At the r2SCAN meta-GGA level, monoclinic In₂GaAlO₆ (space group Cm) shows a density of 5.81 g/cm³, an energy above competing phases of 23 meV/atom and a cohesive energy of 5.08 eV/atom. At the DFT (PBEsol) level, a neutral N vacancy in Hf7Nb2N9 (space group Fm-3m) shows a change of the net moment by a vacancy of 0.00 μB. According to r2SCAN meta-GGA, tetragonal ReAu₂AlSi (space group P4/nmm) has a formation energy of -0.3 eV/atom. According to HSE06 hybrid DFT, monoclinic ZnGa₂Cl₄ (space group P2₁/c) has a calculated band gap of 4.5 eV. According to r2SCAN meta-GGA, tetragonal La₄Si₂O₇Se₃ (space group I4₁/amd) has a bulk modulus of 105 GPa. At the r2SCAN meta-GGA level, the (120) surface of Ta2NiRhB2 (space group Pmn21) (no spin) shows a surface energy of 2.7 J/m2. According to r2SCAN meta-GGA, scheelite-type YVO4 (space group I41/a) has a bulk modulus of 155 GPa. Experimentally, YVO4 (I41/a) has a bulk modulus of 138 GPa (powder, high-pressure XRD). According to r2SCAN meta-GGA, chalcopyrite CdGeP2 (space group I-42d) has a magnetic moment of 0.0 μB/atom. At the r2SCAN meta-GGA level, rhombohedral BaMo₆O₁₂(10-11) (space group R-3) (remark: on (10−11), next to Mo and O) shows a barrier to splitting gaseous H2 in r2SCAN of 0.49 eV, a barrier to splitting adsorbed H2 in r2SCAN of 0.68 eV, a transition-state energy for splitting H2 in r2SCAN of 0.49 eV and an energy of H2's fragments side by side in r2SCAN of -0.76 eV. At the r2SCAN meta-GGA level, rhombohedral RbHoO₂ (space group R-3m) shows a density of 6.98 g/cm³ and an energy above competing phases of -110 meV/atom. At the r2SCAN+U level, the (10-10) surface of K2Ni2Si2O7 (space group P63/mcm) shows an ionization potential of 4.2 eV. At the r2SCAN meta-GGA level, cubic YNbRu₂ (space group Fm-3m) shows a volume of 17 Å³/atom. According to DFT (PBEsol), trigonal Ca₂₀PbHgSn₆As₆Se₁₈ (space group P-31m) has a bulk modulus of 36 GPa. At the r2SCAN+rVV10 level, RaHfS3 (space group I4/mcm) shows a bulk modulus of 81 GPa. According to the study of adsorption in BEEF-vdW (on RPBE's structures), rhombohedral Th₄CN₃(01-18) (space group R-3m) (slab: large) has a spread of the adsorption energy of H over BEEF-vdW's ensemble of 0.16 eV, a spread of the adsorption energy of N over BEEF-vdW's ensemble of 0.17 eV and a spread of the adsorption energy of H less that of N over BEEF-vdW's ensemble of 0.14 eV. At the DFT-LDA level, ThMg35B72 (space group P6/mmm) shows a magnetic moment of 0.0 μB/atom. According to HSE06 hybrid DFT, BaSr4Te5 (space group C2/m) has a formation energy of -2.0 eV/atom. At the r2SCAN meta-GGA level, tetragonal Mn₄NiBi₂ (space group I4/mcm) shows a magnetic moment of 2.3 μB/atom. At the r2SCAN meta-GGA level, orthorhombic La₂Pt(112) (space group Pnma) shows a surface energy of 0.9 J/m2. According to HSE06 hybrid DFT, SiS2 (space group C2/c) has a calculated band gap of 3.0 eV. According to r2SCAN+rVV10, cubic Li₂RhBi (space group F-43m) has a shear modulus of 27 GPa and a Young's modulus of 73 GPa. At the r2SCAN meta-GGA level, hexagonal Mn₅Si₃B (space group P6₃/mcm) shows a density of 5.98 g/cm³, an energy above competing phases of 31 meV/atom, a cohesive energy of 4.38 eV/atom and a states at Fermi level of 0.32 per eV per atom. At the HSE06 hybrid DFT level, monoclinic CaSmAlGeO₆ (space group Pc) (remark: 4f levels left out) shows a calculated band gap of 6.1 eV. At the r2SCAN meta-GGA level, tetragonal Mn₂CoSb (space group P4/nmm) shows a volume of 15 Å³/atom.